First-principles data

[r2SCAN+rVV10, against HSE06's band edges] monoclinic Br1 I3 Ta1 [C2/m, no. 12], H interstitial (H(i)) (remark: relaxed again to an a axis 9% shorter than its try's): donor energy level below the bottom of the conduction band = 0.84 eV, acceptor level above the VBM = 0.73 eV, min(E_T − E_V, E_C − E_T) for the deepest defect level = 0.26 eV, formation energy of interstitial H⁺ with the Fermi level at the valence band maximum = 0.80 eV
[r²SCAN] triclinic As16 Ge8 Na1 Tl1 Zn6 [P1, no. 1]: E_form = -0.17 eV/atom
[r2SCAN+rVV10, with faces that a learned potential relaxed and DFT didn't] monoclinic C56 La9 [C2/m, no. 12]: energy of formation of a 5 nm nanocrystal based on surface slabs optimised with an ML potential instead of DFT = 0.001 eV/atom
[r²SCAN] (101)-oriented tetragonal B2 Ru5 W1 Zr2 surface [P4/mbm, no. 127]: surface energy σ = 3.13 J/m^2
[PBEsol] LaNiRu [Imma], (213) surface, no spin: work function = 3.12 eV
[r²SCAN] (010)-oriented triclinic Be1 Br6 Pt1 surface [P-1, no. 2]: surface energy σ = 0.05 J/m^2
[r2SCAN+U] Ba2NiNbO6 [P63/mmc]: compression modulus = 145 GPa
[r²SCAN] tetragonal SiO2 (silicon(IV) oxide) [I-42d, no. 122]: crystallographic density D_x = 2.99 g/cm^3, energy above the convex hull of competing phases = 94 meV atom⁻¹, cohesion energy = 6.38 eV/atom; vs measured: SiO2 (phase not stated): density = 2.6 g/cm³ (298 K), cohesive energy = 6.43 eV per atom (heats of formation)
[r²SCAN] TiGeSi [Cmcm], (111) surface: work function = 4.35 eV
[PET-OMat] trigonal Ba1 Cu1 Si2 Th1 Zn1 [P3m1, no. 156], temperature: 1200: thermal expansion anisotropy (α_max − α_min along the cell axes) from 300 K to 1200 K in MD with a universal potential = 2.4 ppm/°C
[r²SCAN] tetragonal Ge2 O16 Sr6 V3 [I4/mmm, no. 139]: average volume per atom = 11.7 Å³/atom
[r2SCAN+rVV10] orthorhombic Ga1 Nb1 Si1 [Fdd2, no. 43]: E_form = -0.41 eV/atom
[DD-r2SCANH] CaSc4Al6O16 [C2/m]: smallest vertical gap relative to the band gap E_g, both from DD-r2SCANH = 0.05 eV
[r²SCAN] (112)-oriented tetragonal Co1 Fe6 Ge1 surface [P4/mmm, no. 123]: surface energy σ = 2.16 J/m^2
[HSE06] 9R-carborundum: strongest IR peak position in HSE06 = 813 cm⁻¹, HSE06 integrated intensity of the strongest infrared band = 1696 km/mol per formula unit, volume-normalised total infrared band strength at the HSE06 level = 127.61 km/mol per Å³, fraction of the total IR intensity in the strongest line (HSE06) = 65 %, frequency of the highest optical mode at Γ calculated with the HSE06 hybrid functional, neglecting LO–TO splitting = 907 cm⁻¹; vs measured: SiC (3-layer polytype, F-43m): highest zone-centre phonon = 795 cm⁻¹ (Raman)
[r²SCAN] Li2CuAl3Ge6N12 [Pc]: compression modulus = 174 GPa
[r²SCAN] Ti5Ta2Si2N10 [R-3m], no spin: crystallographic density D_x = 6.93 g/cm^3, cohesion energy = 6.68 eV/atom, DOS at the Fermi level = 0.204 per eV per atom
[r2SCAN+rVV10] triclinic Be1 Hg1 O2 [P-1, no. 2]: net spin moment = 0.00 μB per atom
[r²SCAN] trigonal Au1 B8 Bi1 Hf5 [P3m1, no. 156]: average volume per atom = 12.5 Å³/atom
[r2SCAN+rVV10] monoclinic Cs4 Pt1 Sn9 [P2/c, no. 13]: compression modulus = 11 GPa
[r²SCAN] Th2PaP4 [I-42d], (301) surface: surface energy σ = 1.32 J/m^2
[r2SCAN+rVV10] orthorhombic Ag1 Cu2 K2 S2 Se1 [Cmcm, no. 63]: average volume per atom = 25.3 Å³/atom
[r²SCAN] Ti4CoBe3 [R-3m], (01-12) surface: surface energy σ = 2.41 J/m^2
[r²SCAN] monoclinic Ag1 Ta4 [C2/m, no. 12]: average volume per atom = 17.9 Å³/atom